DFT results

[vdW-DF-cx] CsVAs2O7 (C2), (010) plane strained biaxially by +3%: calculated VBM–CBM gap = 0.19 eV
[PBEsol] CoPt2Ni3 (Pmmm), at 4 GPa: mean atomic volume = 11.9 Å3/atom
[SOGGA11-X] Hg4STe3 (P-43m), (001) plane strained biaxially by -1.5%: calculated Eg (direct) = 1.303 eV
[HSE06] LiBaSrO6At (F-43m): mean atomic volume = 13.8 Å3/atom
[PBEsol] SrPbSSe (R3m): mean atomic volume = 27.8 Å3/atom
[PBEsol+D3(BJ)] AgAlSTe (C2), C2-ordered (remark: doubtful: it includes the strain energy of another functional's geometry): relative energy vs. I212121 ordering = 4.287 meV per atom
[r²SCAN+rVV10] W2V2STe7 (P3m1), (0001) plane strained biaxially by +2%: strain along the (0001) plane normal = -1.005 %
[r²SCAN] Ta4Co (Ibam): mean atomic volume = 16.8 Å3/atom
[PET-MAD-S 1.6 (machine-learned potential)] Hf2Ti2NbN5 (R-3m), (0001) plane strained biaxially by +2.4%: mean atomic volume = 11.0 Å3/atom
[r²SCAN] CrFe5Pt (R3m) (remark: doubtful): total magnetic moment per atom = 1.78 μB per atom
[PBEsol] Cd2Be4Se3Te3 (P3m1), (0001) plane strained biaxially by +1.6%: calculated VBM–CBM gap = 0.64 eV
[r²SCAN+rVV10] gamma-molybdenum monocarbide (P-6m2), under +1.8% shear between [0001] and [11-20]: average DOS within approximately ±0.2 eV of the Fermi level = 0.197 states/eV per atom, ⟨vF⟩ = 5.815 10⁵ m/s, strain energy per atom = 2.814 meV per atom, shear stress σs = 4.856 GPa
[PBEsol] B7NP6 (I-4m2), (001) plane strained biaxially by +3%: electron band mass = 0.32 m₀
[PBEsol] Y5Ge2O12 (C2/m): mean atomic volume = 12.5 Å3/atom
[Stillinger-Weber (force field)] 6H-zinc(II) sulfide (P63mc): mean atomic volume = 19.7 Å3/atom [measured: ZnS (10-layer polytype, P63mc): volume = 19.76 Å³/atom (diffraction)]
[PBEsol] SnGeSSe (Pmmn): ΔHf = -0.35 eV per atom
[r²SCAN] ScPd2Sb (P63/mmc): ΔHf = -0.84 eV per atom
[LAK] Mg2SnSiN4 (I-42m), -0.5% strain applied along the [001] axis: mean atomic volume = 12.2 Å3/atom
[HSE06+BSE] Mg4ZnCdSe6 (C2): median optical transition energy = 5.049 eV
[MACE-MPA-0+D3(BJ) (machine-learned potential)] TiMo2S8 (P-3m1), at 3 GPa: mean atomic volume = 19.5 Å3/atom
[r²SCAN] La2Sn2Ge (Cmcm): mean atomic volume = 29.4 Å3/atom
[LDA] Ta2WMoN4 (P3m1): average DOS within approximately ±0.2 eV of the Fermi level = 0.293 states/eV per atom
[r²SCAN] TiV2NiSi2 (R-3m), -3% biaxial strain in the (0001) plane (remark: doubtful: the average over energy may be far from the value at the Fermi level itself, and can even change the other way): average DOS within approximately ±0.2 eV of the Fermi level = 0.798 states/eV per atom
[mBJ] 3R-copper(I) aluminate, +1% strain applied along the [1-100] axis: calculated VBM–CBM gap = 2.15 eV